First-principles data

crystal  symmetry  case  functional  remark  result  observed
Bi2Mg2O5  Cmce, #64  spin polarisation off  r2SCAN+U+rVV10  -  volume per atom 14.2 Å3/atom  -
Tl2Cu2SiTe4  Fmm2, #42  spin polarisation off  r2SCAN+rVV10  -  ρ_calc 7.37 g/cc; crystal binding energy relative to isolated atoms 3.26 eV atom⁻¹  -
Li2Fe2Os2O9  P-3c1, #165  -  HSE  -  calculated Eg^dir 2.39 eV  -
Nb2SiO5  P-1, #2  -  r²SCAN  -  ΔEf -2.73 eV atom⁻¹  -
AgBiRuO4  P4/nmm, #129  -  r2SCAN+rVV10  the magnetic order is undecided  magnetic moment 0.08 Bohr magnetons per atom  -
K3LiGe2Si2  Pnma, #62  -  r²SCAN  -  volume per atom 29.0 Å3/atom  -
ZnMnO2  P3m1, #156  -  r²SCAN  -  magnetic moment 0.00 Bohr magnetons per atom  -
CoTiN  P4/nmm  -  r²SCAN  -  ΔEf -1.21 eV atom⁻¹  -
MgIrZn2  Fm-3m, #225  -  r²SCAN  -  ρ_calc 10.00 g/cc; crystal binding energy relative to isolated atoms 3.25 eV atom⁻¹; DOS(EF) 0.36 per eV per atom  -
Sn3SbAs  C2/c, #15  -  r2SCAN+rVV10  -  ΔEf -0.02 eV atom⁻¹  -
ZnGa2S4  P-3m1  (20-21) surface  r²SCAN  -  IP 5.92 eV  -
BeGeN2  Pna2_1, #33  -  r²SCAN  -  ρ_calc 4.96 g/cc; energy relative to competing phases -161 meV per atom; crystal binding energy relative to isolated atoms 5.08 eV atom⁻¹  -
GeNb2O7  Pnma, #62  -  r2SCAN+rVV10  -  calculated Eg^dir 3.60 eV  -
ZrTi3Cr2Mn6  P3m1, #156  -  r²SCAN  -  volume per atom 14.7 Å3/atom  -
K8Pb2O7(O2)  P1, #1  -  GW (G0W0 from HSE06)  -  calculated Eg 4.31 eV  -
Cu3Sn2O5  C2/m, #12  -  r2SCAN+rVV10  -  magnetic moment 0.00 Bohr magnetons per atom  -
Li3Mn(CO3)3  Ama2, #40  -  r2SCAN+U  -  ρ_calc 2.56 g/cc; energy relative to competing phases 63 meV per atom  -
Ni2B(1 1 2) surface  I4/mcm, #140  spin polarisation off  r²SCAN  -  work function 4.88 eV  -
Co2SnO5  C2/c, #15  spin polarisation off  r2SCAN+U+rVV10  -  volume per atom 9.7 Å3/atom  -
YFe2B2  I4/mmm, #139  -  r²SCAN  the magnetic order is undecided  magnetic moment 0.59 Bohr magnetons per atom  -
NaCrTe2  P-3m1, #164  -  r²SCAN  -  shear modulus 25 GPa; modulus of elasticity 61 GPa  -
Sr3Sn3Bi4  P2_1/m, #11  spin polarisation off  r²SCAN  -  volume per atom 36.4 Å3/atom  -
Sc4N  P2/m  -  r²SCAN  the magnetic order is undecided  largest site-resolved magnetic moment 0.46 μB; volume magnetization μ0M 0.18 T; absolute value of the spin polarization at EF 9 %; energetic preference for ferromagnetism over the lowest-lying alternative ordering 0.0 meV per magnetic atom  -
ramsdellite TiO2  Pnma, #62  -  r²SCAN  -  shear modulus 60 GPa; modulus of elasticity 147 GPa  TiO2 (P42/mnm): Young's modulus 285.1 GPa (Hill average of measured elastic constants); TiO2 (phase not stated): shear modulus 112 GPa